Computed values

cubic lead titanate(100) slab / DFT (r2SCAN) / surface energy per unit area 0.76 J m⁻²
Na₂MgGeTe₄ in I-4 / DFT (r2SCAN) / bulk modulus K 19 GPa
Hf₂Ta₂C₃ in R-3m / DFT (r2SCAN) / crystallographic density Dx 13.73 g/cm3 / decomposition energy (negative if stable) 3 meV/atom / E_coh per atom 8.27 eV atom⁻¹ / N(EF) 0.22 per eV per atom
gallium(III) selenide(10-14) slab in R-3c / DFT (r2SCAN) / surface energy per unit area 0.10 J m⁻²
corundum-type indium oxide(01-12) slab in R-3c / DFT (r2SCAN) / surface energy per unit area 1.32 J m⁻²
Li₄Al₃Cr₃Sb₂O₁₆ in Cm / r2SCAN+U / net magnetic moment μ 0.00 μB/atom
mohite (dicopper tin trisulfide) / DFT (r2SCAN) / G 29 GPa / Young's modulus of elasticity 78 GPa
Sc₂V₂C₃ in P4/mmm / DFT (r2SCAN) / net magnetic moment μ 0.00 μB/atom
Mg₇SiN₆ in Ibam / DFT (r2SCAN) / crystallographic density Dx 2.96 g/cm3 / decomposition energy (negative if stable) 83 meV/atom / E_coh per atom 4.21 eV atom⁻¹
ZrTiSi2 in Pmc21 / DFT (r2SCAN) / bulk modulus K 150 GPa
ZrCu₅ in F-43m / the RPA on formation and cohesion (on r2SCAN's orbitals) / cohesive energy E_coh from ACFDT-RPA 3.83 eV atom⁻¹
AlGeP in P3m1, (11-22) surface / DFT (r2SCAN) / surface energy per unit area 1.08 J m⁻²
MnNiAl₂(102) slab in P4/mmm / DFT (r2SCAN) / workfunction 4.72 eV
CaAg₉Al₂(101) slab in I4₁/amd / DFT (r2SCAN) / surface energy per unit area 0.96 J m⁻²
ScIn(BO3)2 in R-3 / DFT (r2SCAN) / formation energy from the elements -2.78 eV atom⁻¹
LaRh₃B₂(11-22) slab in P6/mmm / DFT (r2SCAN) / workfunction 3.37 eV
Y₂MnS₄ in Cmc2₁ / DFT (r2SCAN) / crystallographic density Dx 3.97 g/cm3 / decomposition energy (negative if stable) 37 meV/atom / E_coh per atom 5.33 eV atom⁻¹; vs experimental value: density 3.94 g/cm³ (MnY2S4 type)
ilmenite CdTiO3 in R-3 / DFT (r2SCAN) / calculated electronic band gap 3.51 eV; vs experimental value: CdTiO3 (R-3): band gap 4.0 eV (film, 151.04 nm, UV-Vis transmission)
LuPdGa in P-62m / DFT (r2SCAN) / formation energy from the elements -0.86 eV atom⁻¹
In₂Nb₃S₆ in R32 / PBEsol+DMFT at 600 K with a fixed double counting / relative DMFT spectral weight of the magnetic ions at the poorer gap edge (taken as 0 for no gap or a gap set by a wide band) 0.00 %
CaLa₂Te₄ in I-42d / r2SCAN+rVV10 / bulk modulus K 49 GPa
Y₃Ni₂Zn₉ in Immm / DFT (r2SCAN) / V/N 16.8 Å³/atom
CoTeO4 in P21/c, (11-1) surface / DFT (r2SCAN) / surface energy per unit area 0.78 J m⁻²
La2Ni3As4 in P-4m2 / DFT (r2SCAN) / calculated electronic band gap 0.00 eV
RaSrNBr in R-3m / r2SCAN+rVV10 / formation energy from the elements -1.42 eV atom⁻¹
CaPtSb in Pnma / r2SCAN+rVV10 / crystallographic density Dx 8.97 g/cm3 / decomposition energy (negative if stable) -80 meV/atom / E_coh per atom 4.79 eV atom⁻¹ / N(EF) 0.42 per eV per atom
RuAsSe in P21/c / DFT (r2SCAN) / formation energy from the elements -0.49 eV atom⁻¹
antimony selenobromide(100) slab in Pnma / r2SCAN+rVV10 / surface energy per unit area 0.22 J m⁻²
beta1-PdZn / r2SCAN+rVV10 / formation energy from the elements -0.60 eV atom⁻¹